Al2CO (space group P-4m2, No. 115)
functional: r²SCAN+D3(BJ)
theoretical Eg (direct): 1.812 eV

anti-K2NiF4-type Ca4Sb2O, using the Ca4Bi2O cell parameters
functional: hybrid DFT (HSE06)
theoretical Eg (direct): 1.910 eV

CsNaCdSe2 (space group I-4m2, No. 119), using the CsNaCdS2 cell parameters
functional: hybrid DFT (HSE06)
theoretical Eg (direct): 2.380 eV

ilmenite-type SnTiO3 (space group R-3, No. 148)
functional: DD-r²SCANH
theoretical Eg (direct): 2.858 eV

Ti2PdTe3Se3 (space group R3, No. 146)
functional: r²SCAN+rVV10
remark: doubtful: the gap is so narrow that the bands may be crossed or inverted
theoretical Eg (direct): 0.533 eV

Cd2ZnSe3 (space group I-4m2), at 6 GPa
functional: vdW-DF3-opt1
theoretical Eg (direct): 0.865 eV
experiment: Cd2ZnSe3 (alloy, P63mc) at ambient pressure: band gap = 1.99 eV (295 K, photoluminescence)

Al4NP3 (space group P3m1, No. 156)
functional: B1WC
theoretical Eg (direct): 1.353 eV

Zn5Se4Te (space group I-4m2), +2% biaxial strain in the (100) plane
functional: HSEsol
theoretical Eg (direct): 1.725 eV
strain energy: 7.002 meV per atom
mean in-plane normal stress in the tension-positive convention: 2.354 GPa

MgHg2Se2Te (space group Imm2, No. 44)
functional: SCAN0
theoretical Eg (direct): 1.566 eV

Zn2GeTe4 (space group I-42m, No. 121), -0.75% [100] uniaxial strain
functional: r²SCAN+D3(BJ)-ATM
theoretical Eg (direct): 1.332 eV

ScInSe2 (space group R-3m, No. 166)
functional: M06-2X
theoretical Eg (direct): 3.454 eV

NbGaF6 (space group P312)
functional: HSE03
theoretical Eg (direct): 3.960 eV

stannite Cu2ZnSiTe4
functional: SCAN+rVV10
theoretical Eg (direct): 0.521 eV
experiment: band gap = 1.47 eV (tetragonal)

SiH (space group R-3m, No. 166)
functional: CAM-B3LYP
theoretical Eg (direct): 5.979 eV

Ge5SSe2Te2 (space group R-3m, No. 166)
functional: DFT (LDA)
remark: doubtful: the gap is so narrow that the bands may be crossed or inverted
theoretical Eg (direct): 0.153 eV

TiSiO4 (space group I-4)
functional: MS-B86bl
theoretical Eg (direct): 4.584 eV